crystal & space group & system & functional & remark & result & lab value \\
\hline
potassium titanium cadmium silicide (K2TiCdSi2) & P-4m2 & (001) facet & r2SCAN & - & VBM depth below vacuum 1.7 eV & - \\
protactinium iridium antimonide (Pa3Ir3Sb4) & I-43d & - & r2SCAN & - & V/N 22 Å^3/atom & - \\
CuSbTeSe & Pnma & - & r2SCAN+rVV10 & - & V/N 26 Å^3/atom & - \\
SiC & Pbam & (010) surface & r2SCAN & - & surface energy per unit area 2.7 J/m2 & SiC (phase not stated): mean surface energy 2.8 J/m² (ceramic) \\
TaZn2Ga intermetallic & P4/mmm & - & r2SCAN, for the best-conducting or the mean polarisation & above a zero of ε1 at 1.22 eV that is too damped to count & lowest plasmon energy for the most conductive or the average polarisation 16.41 eV & - \\
orthorhombic ZnSb & - & - & HSE06 & - & total magnetic moment per atom 0.0 μ_B/atom & - \\
Co3Ni7 & C2/m & - & r2SCAN & - & ΔE_f 0.0 eV per atom & - \\
Hf4Zr6Ir9AuGe2Sb8 & Cm & - & HSE06, on the structure from r2SCAN+rVV10 & - & ε_∞ (HSE06) 13.99 & - \\
Li3Ti4PdPt3In3Sn & R3m & - & HSE06 with spin-orbit coupling & - & calculated bandgap 1.0 eV & - \\
Nb2Hf2Sr3KO12 & P-4m2 & - & r2SCAN & - & total magnetic moment per atom 0.0 μ_B/atom & - \\
IrSiTe & P2_1/c & - & HSEsol & - & ΔE_f -0.7 eV per atom & - \\
calcium iron osmium oxide (Ca2FeOsO6) & R32 & - & r2SCAN+U & - & ΔE_f -2.3 eV per atom & - \\
calcium indium oxide (Ca3InO) & Pm-3m & - & r2SCAN & - & V/N 23 Å^3/atom & - \\
bismuth selenide (BiSe) & R-3m & - & HSE06+D3 & - & V/N 26 Å^3/atom & BiSe (Fm-3m): volume 26.87 Å³/atom (diffraction) \\
tungsten carbide (W9C4) & R32 & - & r2SCAN & - & spread of SC gap Δ(k) over the FS, r2SCAN 17 %; intrinsic coherence length ξ_0 from r²SCAN 88 nm; London magnetic penetration depth of the defect-free crystal from r2SCAN 82 nm; r2SCAN product λ⟨ω²⟩ of EPC constant and mean square phonon frequency 528 meV²; logarithmic average phonon frequency ω_log in r2SCAN 17.5 meV & - \\
ZrOS & P213 & temperature: 300 & Boltzmann equation in r2SCAN & - & directionally averaged lattice contribution to the thermal conductivity at 300 K (DFT, r2SCAN) 9.3 W/m·K; lattice contribution to the thermal conductivity along the least conducting axis at 300 K, calculated by solving the BTE with the r²SCAN functional 9.27 W/m·K; ratio of maximum to minimum directional lattice thermal conductivity at 300 K from the Boltzmann transport equation with the r2SCAN functional 1.00; average phonon linewidth-to-frequency ratio at 300 K from the Boltzmann transport equation with r2SCAN 0.75 %; off-diagonal share of the lattice thermal conductivity at 300 K from r2SCAN Boltzmann transport 1.95 % & - \\
lutetium scandium telluride (LuScTe2) & P-3m1 & - & r2SCAN & - & spin polarization of the current (negative for minority spin) 0.00 %; minimum plasma energy ħω_p over all directions 2.86 eV; plasma frequency maximized over polarization directions 3.82 eV; resistivity–mean free path product 20.7 10⁻¹⁶ Ω m²; resistivity times electron mean free path along the axis where the product is smallest 14.7 10⁻¹⁶ Ω m²; highest ρλ among the transport axes 26.1 10⁻¹⁶ Ω m² & - \\
lithium nickel copper hydride (Li2NiCuH6) & Fm-3m & - & r2SCAN & - & total magnetic moment per atom 0.0 μ_B/atom & - \\
cobalt nickel silicide (CoNi2Si6) & Cmcm & - & PBEsol & - & calculated bandgap 0.0 eV & - \\
titanium molybdenum silicide (Ti2MoSi) & Ama2 & (122) facet & r2SCAN & - & surface energy per unit area 2.2 J/m2 & - \\
AlAg2BO4 & I-4 & - & AMSET without the carriers' screening of phonons (r2SCAN's bands fitted to HSE06's, with spin-orbit coupling) & - & AMSET electron drift mobility at T = 900 K 10 cm2/V·s; peak n-type thermoelectric power factor S²σ at 900 K from AMSET 2.9 μW/(cm K²); AMSET thermopower at n = 10¹⁹ cm⁻³ and T = 900 K -317 uV/K; ZT at optimal n-type doping (T = 900 K, assumed κ_L) 0.21; μ_e (AMSET, 900 K, second-best axis) 10 cm2/V·s; polar optical phonon scattering rate of electrons in the pure crystal at 900 K 407.8 per ps & - \\
Sb2Se2S & Pnma & - & HSE06+D3 & - & calculated bandgap 1.3 eV & Sb2Se2S (alloy, Pnma): band gap 1.25 eV (nanostructure, optical absorption) \\
terbium yttrium nitride (Tb4YN3) & P6_3/mmc & - & r2SCAN & 4f moments left out & total magnetic moment per atom 0.0 μ_B/atom & - \\
potassium palladium fluoride (KPdF5) & P2_12_12_1 & - & HSE06 & - & calculated bandgap 3.6 eV & - \\